We ran DFT-PBEsol on Na4HgP2 (R-3m) and found that its a-axis lattice constant is 4.970 Å, its lattice constant c is 25.39 Å, its mass per unit volume is 3.251 g/cm^3, its avg. NN distance rNN is 2.684 Å, its min. Hg–1NN distance is 2.384 Å and its d_max from Hg to its first coordination shell is 2.384 Å. Experiment gives it a = 5.008, c = 25.447 Å (diffraction). When tungsten (W) is calculated with vdW-DF2, the N(E) within ~0.2 eV of EF is 0.492 states/eV per atom, the Fermi-surface average of vF is 7.483 10⁵ m/s, the arithmetic mean of the Voigt and Reuss shear moduli is 129.7 GPa, the aggregate Young's modulus Y (VRH) is 335.1 GPa, the elastic stiffness constant C11 is 448.7 GPa and the elastic stiffness constant C12 is 177.9 GPa. As measured, W (Im-3m) has a shear modulus of 151.4 GPa (single crystal), a Young's modulus of 410 GPa (bcc, 293 K), a C11 of 501 GPa (bcc, single crystal, 298 K) and a C12 of 203 GPa (bcc, single crystal). When scheelite-type SrZnF4 is calculated with DFT-r2SCAN, the atomic volume is 14.4 Å^3/atom. Measurements on it find a volume of 14.42 Å³/atom (diffraction). When Au1 La1 (R-3m) is calculated with DFT-PBEsol, the computed electronic band gap is 0.00 eV. We ran DFT-r2SCAN on Be1 Cu2 Pb1 Se4 (Fmm2) and found that its a-axis lattice constant is 8.021 Å, its b is 8.022 Å, its lattice constant c is 11.09 Å, its mass per unit volume is 6.137 g/cm^3 and its avg. NN distance rNN is 2.349 Å. We ran DFT-HSE06 on 87R-silicon carbide (+1.5% uniaxial strain parallel to [1-100]) and found that its a-axis lattice constant is 3.106 Å, its lattice constant c is 218.4 Å, its mass per unit volume is 3.204 g/cm^3, its avg. NN distance rNN is 1.886 Å, its min. Si–1NN distance is 1.886 Å and its d_max from Si to its first coordination shell is 1.899 Å. As measured, unstrained SiC (75R, R3m) has a = 3.073, c = 188.5 Å. As measured, unstrained SiC (phase not stated) has a density of 3.21 g/cm³ (pore-free). We ran sX-LDA on Ba1 La1 O6 Sr1 Ta1 (Cm) (-3% uniaxial strain parallel to [001]) and found that its computed electronic band gap is 4.84 eV. We ran MN15-L on C6 Nb3 Si2 W1 (P3m1) and found that its N(E) within ~0.4 eV of EF is 0.419 states/eV per atom. We ran DFT-HSE06 on B2 La1 Ru3 (P6/mmm) and found that its computed electronic band gap is 0.00 eV. We ran SCAN on Cl2 H1 Na1 (Pnnm) and found that its computed smallest direct gap is 6.246 eV. We ran DFT-r2SCAN on sodium chloride (NaCl) and found that its atomic volume is 21.7 Å^3/atom. Experimentally, it has a volume of 22.19 Å³/atom (diffraction). We ran MEAM (force field) on Co1 Fe5 Mn2 (P3m1) and found that its arithmetic mean of the Voigt and Reuss shear moduli is 46.88 GPa, its aggregate Young's modulus Y (VRH) is 128.8 GPa, its elastic stiffness constant C11 is 236.9 GPa, its elastic stiffness constant C12 is 145.6 GPa, its elastic stiffness constant C13 is 122.6 GPa and its elastic stiffness constant C33 is 271.9 GPa.